## calcium yttrium selenide (CaYSe2) in P4/mmm, no. 123
optB88-vdW results
average DOS within approximately ±0.2 eV of the Fermi level: 0.314 states/eV per atom
average Fermi velocity: 7.537 10⁵ m/s

## Pd4CuIn intermetallic in P3m1, no. 156
PBEsol+DMFT results
highest long-lived on-site d-electron moment in the paramagnetic (PM) phase: 0.106 μ_B
highest instantaneous on-site magnetic moment of the d electrons: 0.661 μ_B
quasiparticle mass enhancement 1/Z: 1.140

## cadmium platinum hydride (CdPtH6) in R-3, no. 148
HSE06 results
theoretical minimum direct band gap: 3.519 eV
G_Hill: 15.11 GPa
Hill-averaged Young's modulus: 38.31 GPa
C11: 51.62 GPa
C12: 8.39 GPa
C13: 13.70 GPa

## Al1 B1 N1 P1 in P3m1, no. 156, +1.5% biaxial (0001) strain at constant perpendicular cell length
HSE06 results
theoretical bandgap energy: 2.18 eV

## InC3O6H3 in R3m, no. 160
PBEsol results
electron effective mass: 0.58 m0

## ordered K0.5Cs0.5MgP in P4mm, no. 99
N12-SX results
theoretical minimum direct band gap: 2.205 eV

## In7Sn2 intermetallic in P-31m, no. 162, +1.6% biaxial (11-20) strain at constant perpendicular cell length
WC results
remark: doubtful
average DOS within approximately ±0.2 eV of the Fermi level: 0.465 states/eV per atom

## TiOsTe in F-43m
PBEsol results
remark: doubtful
static dielectric constant κ: 31.1

## Mn1 O6 Se1 Sr2 in I4/m, no. 87, in the Sr2MnTeO6 lattice
r²SCAN results
average nearest-neighbor distance: 2.134 Å
⟨dNN⟩ (Se site, 6-fold coordination): 2.047 Å

## In1 O2 P1 in R-3m, no. 166
LDA results
average DOS within approximately ±0.2 eV of the Fermi level: 0.182 states/eV per atom
average Fermi velocity: 9.012 10⁵ m/s

## iridium germanide (IrGe) in P213, no. 198
r2SCAN-L results
atomic volume: 14.9 Å³ per atom
observed: IrGe (Pnma): volume = 15.37 Å³/atom (diffraction)

## gold monoiodide in C2/m, no. 12
LDA results
theoretical bandgap energy: 0.69 eV

## TaNb2N5 in Cmc21
PET-OMat-S (machine-learned potential) results
transverse sound velocity vt of the polycrystalline aggregate: 3.574 km/s
Debye temperature from elastic constants: 504.2 K

## Cd1 Cu2 Pb1 S1 Te3 in Cm, no. 8
r2SCAN+rVV10 results
heat of formation: -0.25 eV per atom

## ordered Cd0.75Zn0.25S in P-43m, no. 215
LDA results
frequency of the highest optical mode at Γ in the computed cell: 308.8 cm⁻¹

## Br1 Cl3 Cs1 Nb1 O1 in P1, no. 1
r²SCAN results
lowest zone-center optical phonon frequency (negative if imaginary): 37.78 cm⁻¹